DFT results

hybrid DFT (HSE06) predicts that CdHg2Zn2S5 (cadmium mercury zinc sulfide) (R3m, #160) has a calculated lowest direct bandgap of 1.255 eV and an orientationally averaged effective hole mass (harmonic average) of 0.368 mₑ.

DFT (LDA) predicts that Mg2YAsO6 (R3, #146) has a calculated lowest direct bandgap of 4.123 eV.

DFT (r2SCAN) gives B3 AlP a calculated lowest direct bandgap of 3.908 eV. In the lab, it shows a smallest direct gap of 3.62 eV (experimental value from Madelung's handbook).

hybrid DFT (HSE06) gives MgCdZn2O4 (Cmmm) a calculated lowest direct bandgap of 2.528 eV.

AM05 gives Ag2PbSiO4 (I-4, #82) (at 16 GPa) a calculated lowest direct bandgap of 1.510 eV.

hybrid DFT (HSE06) gives Ag2Cu2AlInGa2Se4Te4 (C2, #5) a calculated lowest direct bandgap of 1.193 eV.

hybrid DFT (HSE06) predicts that tetragonal SrHfO3 (I4/mcm, #140) has a calculated lowest direct bandgap of 5.704 eV. Experimentally, SrHfO3 (Pnma) has a band gap of 6.1 eV (film, spectroscopic ellipsometry).

evGW@r2SCAN gives C4H11NO2Te (Pmn2_1, #31) a calculated lowest direct bandgap of 6.463 eV.